Calculated properties

* Zn2CdSeTe2 (P3m1), uniaxial strain ∥ [11-20]: -0.75%: HSE06 calculated VBM–CBM gap 0.98 eV
* NbMoSeTe3 (P3m1): HSE06 calculated VBM–CBM gap 0.00 eV
* Nb4InGaC2 (P-6m2), -2.4% biaxial strain in the (0001) plane: r2SCAN calculated VBM–CBM gap 0.00 eV
* Re2W2S5Te3 (P3m1): revTPSS calculated VBM–CBM gap 0.00 eV
* HfTiSSe3 (Pm): N12-SX calculated VBM–CBM gap 0.51 eV
* BeCN2 (I-42d), +0.75% (001) biaxial strain: HSE06 calculated VBM–CBM gap 5.92 eV
* W2NiLa2Sr2O12 (R-3m), at 10 GPa: PBEsol+DMFT calculated VBM–CBM gap 2.65 eV
* Ga2Ir2Mg (P4/mbm), at 1.5 GPa: SCAN calculated VBM–CBM gap 0.00 eV
* Mg2Hg2ZnTe5 (R3m), R3m order with 0% unlike pairs: HSE06 calculated VBM–CBM gap 0.93 eV
* Zn3MgSe3Te (Imm2): HSE06 calculated VBM–CBM gap 1.90 eV
* MoWSSe3 (Pm): PBE0@PBE calculated VBM–CBM gap 2.00 eV
* HgLi2GeS2Se2 (Fmm2), -2% (001) biaxial strain: HSE06 calculated VBM–CBM gap 2.21 eV
* palmierite-type strontium orthovanadate: B1WC calculated VBM–CBM gap 5.22 eV; vs measured: band gap = 3.75 eV (powder, UV-vis diffuse reflectance)
* Ag2AlInO4 (P2/m): HSE06 calculated VBM–CBM gap 2.13 eV
* GaIn7Te3Se5 (P3m1), +3% (0001) biaxial strain: r2SCAN+D3(BJ) (remark: doubtful: the gap is so narrow that the bands may be crossed or inverted) calculated VBM–CBM gap 0.13 eV
* LaBaS2H (P4/nmm), at the lattice parameters of BaLaS2F: HSE06 calculated VBM–CBM gap 0.92 eV
* PbSrCu2Lu2S6 (Amm2): r2SCAN calculated VBM–CBM gap 1.86 eV
* MgSn2Zn3O6 (P4mm): HSE06 calculated VBM–CBM gap 0.32 eV
* SbAs3Te6 (P21/m): optPBE-vdW calculated VBM–CBM gap 0.37 eV
* β-TeO2 (Pbca), at 2 GPa: HSE06+D3 calculated VBM–CBM gap 3.30 eV; vs measured: TeO2 (Pbca) at ambient pressure: optical gap = 3.7 eV (optical absorption)
* In4PbGe3Te4 (Pm): rVV10 calculated VBM–CBM gap 0.00 eV
* Ti3Se5 (C2/c): GFN1-xTB (tight binding) calculated VBM–CBM gap 0.00 eV
* Sc2Rb2As2S (I4/mmm): HSE06 calculated VBM–CBM gap 0.00 eV
* Ba3Mg2Cu2As4 (P-3m1), +2% uniaxial strain along [11-20]: HSE06 calculated VBM–CBM gap 0.91 eV